{"compound": "Hf2ZrSnO8", "space_group": "Immm", "method": "MACE-MPA-0 (machine-learned potential)", "K_0 [GPa]": 196}
{"compound": "Fe (iron)", "space_group": "Fm3̄m", "method": "DFT (PBEsol)", "remark": "doubtful", "K_0 [GPa]": 319, "experiment": "Fe (Im-3m): bulk modulus = 168 GPa"}
{"compound": "Au₃Ag", "space_group": "Pm3̄m", "method": "PET-OMAD-S (machine-learned potential)", "K_0 [GPa]": 145}
{"compound": "Al₅Cu₄Ag", "space_group": "Cm", "method": "SevenNet-0 (machine-learned potential)", "K_0 [GPa]": 103}
{"compound": "fcc aluminum", "method": "DFT (r2SCAN)", "K_0 [GPa]": 92, "experiment": "bulk modulus = 75 GPa (pure, soft)"}
{"compound": "Ca₃SrO₄", "space_group": "C2/m", "method": "rigid-ion Morse (force field)", "K_0 [GPa]": 106}
{"compound": "PbSnZr₂Ba₄O₁₂", "space_group": "I4/mmm", "method": "SevenNet-0 (machine-learned potential)", "K_0 [GPa]": 132}
{"compound": "BiSr₃BaSb", "space_group": "Imm2", "method": "SevenNet-0 (machine-learned potential)", "K_0 [GPa]": 22}
{"compound": "Sn₂GeSiO₈", "space_group": "P2/m", "method": "DFT (PBE)", "K_0 [GPa]": 204}
{"compound": "BiNbLi₂O₆", "space_group": "R3̄", "method": "SevenNet-l3i5 (machine-learned potential)", "K_0 [GPa]": 121}
{"compound": "SnSi₃SSe₇", "space_group": "P1", "method": "PET-MAD-S 1.6 (machine-learned potential)", "K_0 [GPa]": 23}
{"compound": "NbY₃O₇", "space_group": "Cmcm", "method": "MACE-MPA-0 (machine-learned potential)", "K_0 [GPa]": 136}